wurtzite GaAs (P63mc), +1.5% uniaxial strain along [0001] by GFN1-xTB (tight binding) (remark: without LO-TO splitting) -> highest Γ-point phonon frequency 215 cm⁻¹; vs observed: GaAs (P63mc): highest zone-centre phonon 267 cm⁻¹ (nanostructure, Raman scattering at room temperature)
Ge$_{5}$Si$_{3}$ (P3m1), -3.6% strain applied along the [0001] axis by GFN1-xTB (tight binding) (remark: without LO-TO splitting) -> highest Γ-point phonon frequency 434 cm⁻¹
MnTe (Fm-3m) by LDA (remark: not the ground state; without LO-TO splitting) -> highest Γ-point phonon frequency 179 cm⁻¹; vs observed: MnTe (F-43m): highest zone-centre phonon 190 cm⁻¹ (film, 17 K, Raman scattering)
BSb (F-43m) by PBE+D3(BJ) (remark: without LO-TO splitting) -> highest Γ-point phonon frequency 600 cm⁻¹
β-silicon nitride, -2% strain applied along the [1-100] axis by r2SCAN (remark: without LO-TO splitting) -> highest Γ-point phonon frequency 1079 cm⁻¹; vs observed: unstrained Si3N4 (P63/m): highest zone-centre phonon 1047 cm⁻¹ (Raman)
PdTe2 (P-3m1), -1% biaxial strain in the (0001) plane by MACE-MPA-0 (machine-learned potential) (remark: without LO-TO splitting) -> highest Γ-point phonon frequency 156 cm⁻¹
La$_{4}$Y$_{2}$O$_{9}$ (R3), ε$_{biax}$ = +0.5% in the (0001) plane by PBEsol (remark: without LO-TO splitting) -> highest Γ-point phonon frequency 537 cm⁻¹
Ga$_{2}$AlP$_{3}$ (I-4m2) by PBEsol (remark: without LO-TO splitting) -> highest Γ-point phonon frequency 444 cm⁻¹
isoferroplatinum (Pt$_{3}$Fe) by PBEsol (remark: not the ground state; without LO-TO splitting) -> highest Γ-point phonon frequency 195 cm⁻¹
CsRb$_{3}$F$_{2}$Br$_{2}$ (I4/mmm) by LDA (remark: without LO-TO splitting) -> highest Γ-point phonon frequency 161 cm⁻¹
rock-salt KCl (Fm-3m) by PBEsol (remark: doubtful; without LO-TO splitting) -> highest Γ-point phonon frequency 139 cm⁻¹; vs observed: highest zone-centre phonon 145.4 cm⁻¹
CsInHf$_{2}$O$_{6}$ (P4/mmm) by PBE (remark: without LO-TO splitting) -> highest Γ-point phonon frequency 837 cm⁻¹
orthorhombic silver aluminate, ε$_{biax}$ = -2.4% in the (010) plane by PBEsol (remark: without LO-TO splitting) -> highest Γ-point phonon frequency 874 cm⁻¹; vs observed: unstrained AgAlO2 (3-layer polytype, R-3m): highest zone-centre phonon 711 cm⁻¹ (powder, Raman)
BaSr$_{2}$Nb$_{3}$O$_{9}$ (P-3m1) by SevenNet-0 (machine-learned potential) (remark: without LO-TO splitting) -> highest Γ-point phonon frequency 653 cm⁻¹
hafnium nitride (P6$_{3}$/mmc), P = 10 GPa by PET-OMAD-S (machine-learned potential) (remark: without LO-TO splitting) -> highest Γ-point phonon frequency 671 cm⁻¹
CsPbCl$_{2}$Br perovskite (P4/mmm), [100] axis strained by -3%, remaining dimensions unchanged by PBE (remark: without LO-TO splitting) -> highest Γ-point phonon frequency 153 cm⁻¹
cubic silver oxide (Pn-3m) by PBEsol (remark: without LO-TO splitting) -> highest Γ-point phonon frequency 566 cm⁻¹; vs observed: highest zone-centre phonon 540 cm⁻¹ (powder, 300 K, far-infrared absorption)
ZrGeSiO6 (P2) by rigid-ion Morse (force field) (remark: without LO-TO splitting) -> highest Γ-point phonon frequency 1073 cm⁻¹
WMoS$_{2}$Se$_{2}$ (Cm), -0.8% strain applied along the [010] axis by PBE+D3(BJ) (remark: without LO-TO splitting) -> highest Γ-point phonon frequency 405 cm⁻¹
Ta$_{2}$Cl (C2/m) by SevenNet-l3i5 (machine-learned potential) (remark: without LO-TO splitting) -> highest Γ-point phonon frequency 223 cm⁻¹
Mo2SeTe3 (P3m1), -1% uniaxial strain along [11-20] by PET-MAD-S 1.6+D3(BJ) (machine-learned potential) (remark: without LO-TO splitting) -> highest Γ-point phonon frequency 315 cm⁻¹
cesium silver bismuth bromide (Fm-3m), [111] axis strained by -2.25%, remaining dimensions unchanged by PBEsol (remark: without LO-TO splitting) -> highest Γ-point phonon frequency 182 cm⁻¹; vs observed: unstrained Cs2AgBiBr6 (Fm-3m): highest zone-centre phonon 177.3 cm⁻¹ (single crystal, multi-wavelength Raman spectroscopy)
MgZnSi4O10 (Amm2) by rigid-ion Morse (force field) (remark: doubtful: it relaxed to a cell whose proportions differ from the given one's by over 8%; without LO-TO splitting) -> highest Γ-point phonon frequency 932 cm⁻¹
H2CdO2, sheet, -2% biaxial strain in its plane by r2SCAN (remark: without LO-TO splitting) -> highest Γ-point phonon frequency 3871 cm⁻¹
Sc$_{2}$Se$_{2}$Te (R3m) by PBE+D3(BJ) (remark: without LO-TO splitting) -> highest Γ-point phonon frequency 279 cm⁻¹
SnSi3 (Fmm2) by PBE (remark: without LO-TO splitting) -> highest Γ-point phonon frequency 466 cm⁻¹
boron phosphide (P6$_{3}$/mmc) by r2SCAN+rVV10 (remark: without LO-TO splitting) -> highest Γ-point phonon frequency 984 cm⁻¹; vs observed: BP (zinc blende, F-43m): highest zone-centre phonon 794 cm⁻¹ (300 K, Raman scattering)
KBe$_{2}$BO$_{3}$Cl$_{2}$ (R32) by SevenNet-l3i5 (machine-learned potential) (remark: without LO-TO splitting) -> highest Γ-point phonon frequency 1242 cm⁻¹
Pb$_{2}$SSe (R-3m) by PBE (remark: without LO-TO splitting) -> highest Γ-point phonon frequency 182 cm⁻¹
Ni$_{4}$AgPdSn$_{2}$ (R3m) by PET-OMat-S (machine-learned potential) (remark: without LO-TO splitting) -> highest Γ-point phonon frequency 199 cm⁻¹
W2Mo (P-3m1), +3% biaxial strain in the (0001) plane by PBEsol (remark: without LO-TO splitting) -> highest Γ-point phonon frequency 205 cm⁻¹
1T-niobium diselenide by GFN1-xTB (tight binding) (remark: without LO-TO splitting) -> highest Γ-point phonon frequency 274 cm⁻¹